DFT results

Crystal  Space group  System  Method  Remark  Result  lab value
NbWTe4  -  isolated sheet, under an in-plane biaxial strain of +3%  LDA  doubtful: the average over energy may be far from the value at the Fermi level itself, and can even change the other way  N(E) within ~0.2 eV of EF 0.690 states/eV per atom  -
CsCl-type LiAg  Pm-3m  -1% uniaxial strain along [110]  r²SCAN+D4  -  N(E) within ~0.2 eV of EF 0.274 states/eV per atom; E(ε) − E(0) 0.132 meV per atom; tension-positive uniaxial stress -0.282 GPa  -
MnPtAgPb  F-43m, No. 216  -  PW91  -  N(E) within ~0.2 eV of EF 0.426 states/eV per atom; mean magnitude of the group velocity on the Fermi surface 5.969 10⁵ m/s; spin polarisation of the electronic states near the Fermi level -23.75 %; largest atomic spin magnetic moment 3.983 μB  -
LiLaGeP2  Pmmm  -  PBEsol  doubtful  N(E) within ~0.2 eV of EF 0.290 states/eV per atom  -
Si4GeSn3  P2  +1% uniaxial strain along [010]  r2SCAN  -  N(E) within ~0.2 eV of EF 0.016 states/eV per atom; E(ε) − E(0) 0.652 meV per atom; tension-positive uniaxial stress 0.879 GPa  -
MoPt2-type VNi2  -  [100] axis strained uniaxially by +1%  rev-vdW-DF2  -  N(E) within ~0.2 eV of EF 0.886 states/eV per atom; mean magnitude of the group velocity on the Fermi surface 3.375 10⁵ m/s  -
B2 CdAg  -  -  PBEsol  -  N(E) within ~0.2 eV of EF 0.253 states/eV per atom; mean magnitude of the group velocity on the Fermi surface 15.12 10⁵ m/s  -
ordered Ta0.5Nb0.5N  P-6m2, No. 187  -  PBEsol+SOC  -  N(E) within ~0.2 eV of EF 0.072 states/eV per atom  -
TaTi3Si4  Pmmm, No. 47  -3% strain along the [001] axis, no transverse cell relaxation  PBEsol  -  N(E) within ~0.2 eV of EF 0.595 states/eV per atom; tension-positive uniaxial stress -8.829 GPa  -
Co4Pd3Ni  Amm2, No. 38  -3% equibiaxial strain in (001)  PBEsol  -  N(E) within ~0.2 eV of EF 0.972 states/eV per atom; spin polarisation of the electronic states near the Fermi level -69.78 %; largest atomic spin magnetic moment 1.799 μB; direction-averaged in-plane stress σip (positive for tension) -10.70 GPa  -
Cu  Fm-3m  -  PBEsol  -  N(E) within ~0.2 eV of EF 0.297 states/eV per atom; mean magnitude of the group velocity on the Fermi surface 10.95 10⁵ m/s; VRH shear modulus G 59.98 GPa; polycrystalline Young's modulus (Hill) 161.0 GPa; single-crystal elastic constant C11 210.6 GPa; single-crystal elastic constant C12 149.7 GPa  shear modulus = 48 GPa (polycrystal, 293 K), Young's modulus = 117 GPa (bulk material), C11 = 170 GPa (single crystal, 300 K, ultrasonic pulse-echo), C12 = 121 GPa (fcc, single crystal)
Nb2CS2  -  isolated sheet, +2% uniaxial strain along the shortest lattice vector  PBEsol  -  N(E) within ~0.2 eV of EF 0.289 states/eV per atom; E(ε) − E(0) 4.382 meV per atom; in-plane uniaxial stress (+ tensile, − compressive) 4.085 N/m  -
HfW2N3  P-3m1, No. 164  -  r2SCAN  -  N(E) within ~0.2 eV of EF 0.393 states/eV per atom  -
Hf4ZrCN4  Imm2, No. 44  -2.4% biaxial strain in (001), no Poisson relaxation  r2SCAN  -  N(E) within ~0.2 eV of EF 0.261 states/eV per atom; E(ε) − E(0) 30.89 meV per atom; direction-averaged in-plane stress σip (positive for tension) -18.14 GPa  -
HfNi5  F-43m  -  LDA (VWN)  -  N(E) within ~0.2 eV of EF 1.048 states/eV per atom  -
LuNi5  P6/mmm  +2.4% biaxial strain in the (11-20) plane  revPBE  -  N(E) within ~0.2 eV of EF 1.019 states/eV per atom; spin polarisation of the electronic states near the Fermi level -27.52 %; largest atomic spin magnetic moment 0.366 μB  -
NbWSe2Te2  P3m1, No. 156  -  rev-vdW-DF2  -  N(E) within ~0.2 eV of EF 0.570 states/eV per atom  -
ReSeTe  P-3m1, No. 164  -  PBE+D3(BJ)  -  N(E) within ~0.2 eV of EF 0.743 states/eV per atom  -
CuSn3O4  -  isolated sheet  r2SCAN  -  N(E) within ~0.2 eV of EF 0.099 states/eV per atom  -
Fe2Co5Ni  P4/mmm  +2% uniaxial strain along [001]  PW91  -  N(E) within ~0.2 eV of EF 1.114 states/eV per atom; spin polarisation of the electronic states near the Fermi level -64.12 %; largest atomic spin magnetic moment 2.413 μB  -
Ni6In2BiSb  Pmm2, No. 25  +1% biaxial strain in (100), no Poisson relaxation  rSCAN  -  N(E) within ~0.2 eV of EF 0.568 states/eV per atom  -
WVSeTe3  P3m1, No. 156  -  PBE  -  N(E) within ~0.2 eV of EF 0.273 states/eV per atom; spin polarisation of the electronic states near the Fermi level -39.89 %; largest atomic spin magnetic moment 1.140 μB  -
rock-salt zirconium nitride  Fm-3m, No. 225  -  PW91  -  N(E) within ~0.2 eV of EF 0.330 states/eV per atom; mean magnitude of the group velocity on the Fermi surface 10.31 10⁵ m/s; VRH shear modulus G 149.9 GPa; polycrystalline Young's modulus (Hill) 375.6 GPa; single-crystal elastic constant C11 528.5 GPa; single-crystal elastic constant C12 114.9 GPa  shear modulus = 159 GPa (NaCl type), Young's modulus = 510 GPa (fcc), C11 = 471 GPa (rock salt), C12 = 88 GPa (295 K, neutron scattering)
NaLaRu2O6  Imm2, No. 44  -  PBEsol  -  N(E) within ~0.2 eV of EF 0.720 states/eV per atom; spin polarisation of the electronic states near the Fermi level -7.49 %; largest atomic spin magnetic moment 0.845 μB  -